First-principles data

compound; space group; system; functional; remark; result; measured
(11-20)-oriented CrMoCN surface; #156; slab thickness = 7.0 Å; r2SCAN; doubtful; electronic density of states near the Fermi level (within about 0.2 eV) 0.522 states/eV per atom; -
(11-20)-oriented La2Ni2I surface; #187; slab thickness = 4.1 Å; LDA; doubtful; electronic density of states near the Fermi level (within about 0.2 eV) 0.563 states/eV per atom; -
(001)-oriented CdSbS2Cl surface; #62; slab thickness = 6.4 Å; PBE; -; VBM depth below vacuum 5.58 eV; -
ordered Mg0.5CdZn0.5SO; #38; P_{S} (next to 2 Zn), on 1 of 8 sublattice sites; PET-OMat-S (machine-learned potential); -; ΔE_sub 1.97 eV; -
(001)-oriented ZrTi2N3 surface; #71; slab thickness = 4.6 Å; r2SCAN; -; "average distance from each atom to its closest neighbor 2.124 angstrom; film thickness measured between the outermost atomic centers 3.112 angstrom; shortest nearest-neighbor distance 2.057 angstrom"; -
BiSb3Se3STe2; -; sheet; PBEsol; doubtful; VBM depth below vacuum 5.77 eV; -
1T-titanium diselenide; -; 2D sheet, 5 ML; PBE+D3(BJ); -; electron work function 5.33 eV; -
L12 LaPb3; #221; -; PET-OMat-S (machine-learned potential); -; ΔHf -0.44 eV per atom; formation enthalpy = -229.3 kJ/mol, or -0.5941 eV/atom (300 K, direct isoperibol calorimetry)